First-principles data

BrGe<sub>2</sub>P, two-dimensional crystal, biaxially strained in plane by +2.4% / DFT-LDA / theoretical band gap: 0.9 eV
C<sub>5</sub>Hf<sub>2</sub>Si<sub>3</sub> in P3m1, No. 156 / GGA-PBEsol (remark: without LO-TO splitting) / top zone-centre optical mode: 877 1/cm
Ge<sub>3</sub>Si<sub>2</sub>Sn<sub>5</sub> in Cm, No. 8 / HSE06 hybrid DFT / theoretical smallest valence-to-conduction band gap at the same k-point: 0.156 eV
fcc Rh / GFN1-xTB (tight binding) / cell volume per atom: 14 Å³/atom [measured: volume 13.75 Å³/atom (diffraction)]
In<sub>6</sub>SSe<sub>4</sub>Te, two-dimensional crystal, uniaxial ΔL/L<sub>0</sub> = +1.6% along the in-plane direction orthogonal to a shortest lattice vector / PBE+rVV10L (remark: doubtful) / electron affinity χ: 4.4 eV
InN<sub>3</sub>ScY in Imm2, No. 44 / GGA-PBE / lowest zone-center optical phonon frequency (negative if imaginary): 112.9 1/cm / relative permittivity ε<sub>r</sub> (electronic contribution, averaged over directions): 9.572 / orientationally averaged refractive index in the long-wavelength limit: 3.094
rutile WO2 in P42/mnm / PW91 / near-Fermi-level density of states (DOS, window half-width ≈ 0.2 eV): 0.267 states/eV per atom
HfO2 in C2/m, -0.8% biaxial strain in the (100) plane / GGA-PBE (remark: doubtful) / harmonic mean of the directional hole effective masses: 3.749 mₑ
Co<sub>3</sub>NiSi<sub>8</sub> in C2/m, No. 12 / GGA-PBEsol / formation energy from the elements: -0.6 eV atom⁻¹
HfSiC2 in P63mc / AM05 / harmonic mean of the directional hole effective masses: 1.309 mₑ
B<sub>2</sub>HfV in Pmc2<sub>1</sub>, No. 26 / PET-MAD-S 1.6 (machine-learned potential) / lowest zone-center optical phonon frequency (negative if imaginary): 141.6 1/cm
Ag<sub>2</sub>GeO<sub>2</sub> in C2/c, No. 15, uniaxial [001] strain of +3% / MACE-MPA-0 (machine-learned potential) / cell volume per atom: 17 Å³/atom
MnO<sub>6</sub>Sr<sub>2</sub>Ti in P4/mmm, No. 123, at the lattice parameters of Ca<sub>2</sub>TiMnO<sub>6</sub> / WC / net spin moment: 0.3 Bohr magnetons per atom
CoNiPt<sub>2</sub> in Pmmm, No. 47, (001) biaxial strain, ε = -1.5% / SevenNet-l3i5 (machine-learned potential) / cell volume per atom: 13 Å³/atom
GeHf<sub>2</sub>O<sub>8</sub>Si in C2/m, No. 12 / HSEsol / theoretical smallest valence-to-conduction band gap at the same k-point: 3.248 eV
In2AlGaN4 in Cm, +0.5% biaxial strain in the (100) plane / GGA-PBEsol / m<sub>e</sub>*: 0.11 mₑ
GeN<sub>4</sub>Si<sub>2</sub> in Pm, No. 6, pressure: 10 GPa / GGA-PBE / cell volume per atom: 11 Å³/atom
As<sub>2</sub>BSc in Cm, No. 8, (001) biaxial strain, ε = +3% / GGA-PBE / cell volume per atom: 18 Å³/atom
CuPt-ordered AsGa<sub>2</sub>P, uniaxial [0001] strain of +3% / GW (G0W0 from PBE) / theoretical band gap: 1.2 eV [measured: unstrained AsGa2P (alloy, F-43m): band gap 2.0 eV (300 K)]
NiSnO2Cl2, sheet, +0.75% uniaxial strain along a shortest lattice vector / HSEsol / theoretical band gap: 1.7 eV
SC16 AsGa, (111) biaxial strain, ε = -3% / Tersoff (force field) / strain-induced change in total energy: -11.56 meV atom⁻¹ / avg. in-plane stress (+ = tension): -2.035 GPa
half-Heusler MnPdSb, NSP calculation / DFT-LDA / E − E<sub>FM</sub> (FM-initialized reference): 1516 meV per Mn atom
Ge<sub>5</sub>SiSn<sub>4</sub> in R3m, No. 160 / GFN1-xTB (tight binding) / cell volume per atom: 27 Å³/atom
Cd<sub>4</sub>S<sub>2</sub>SeTe in Pm, No. 6, pressure: 1.5 GPa / PET-OMAD-S (machine-learned potential) / cell volume per atom: 27 Å³/atom